Simulation summary

Calculations on trigonal Bi7AsS4 (#156) with r2SCAN+rVV10 yield a density of states within about 0.4 eV of the Fermi energy of 0.324 states/eV per atom.
Calculations on orthorhombic AlB2N3 (#36) (at 16 GPa) with r2SCAN (remark: doubtful) yield a harmonic mean of the directional hole effective masses of 1.133 m0.
With PBE, we obtain for orthorhombic GdScO3 (gadolinium scandate) (#62) (+1.5% uniaxial strain along [100]) a lattice parameter along the a axis of 5.870 Å, a unit-cell parameter b of 7.980 Å, a unit-cell parameter c of 5.495 Å, a volumetric mass density of 6.456 g cm⁻³, a nearest-neighbor distance averaged over all atoms of 2.144 Å and a minimum first-shell coordination distance d_min of Sc of 2.107 Å. Experiment gives GdScO3 (orthorhombic perovskite, Pnma) a = 5.481, c = 7.929 Å (Pbnm setting, on the paper's own axes). Experiment gives unstrained GdScO3 (perovskite, Pnma) a density of 6.638 g/cm³ (from unit-cell volume).
With PBEsol, we obtain for hexagonal WN2 (tungsten dinitride) (#187) (+2% uniaxial strain along [1-100]) a calculated E_gap of 1.15 eV.
With PBE, we obtain for monoclinic ordered In0.75Ga0.25P0.5As0.5 (#8) (-2% biaxial strain in the (001) plane) a cell volume per atom of 25.9 Å3/atom.
With PBEsol, we obtain for cubic Cu2O (cuprous oxide) (#224) (+2.4% biaxial strain in the (110) plane) a cell volume per atom of 12.7 Å3/atom. In experiments on unstrained Cu2O (Pn-3m), the volume is 12.96 Å³/atom (diffraction).
Calculations on Hf2NbCN2 (Imm2) with PBEsol yield a density of states within about 0.2 eV of the Fermi energy of 0.320 states/eV per atom.
With LDA, we obtain for tetragonal ordered NaAuTe0.5Se0.5 (#99) (at 1 GPa) a cell volume per atom of 21.5 Å3/atom.